Simulation summary

We ran optB88-vdW on BaAlBO3F2 [P-62c, hexagonal] (biaxial ε∥ = -1%, (0001) plane) and found that its calculated minimum direct energy gap is 6.716 eV. In experiments on unstrained BaAlBO3F2 (P-62c), the optical gap is 7.52 eV (UV absorption edge).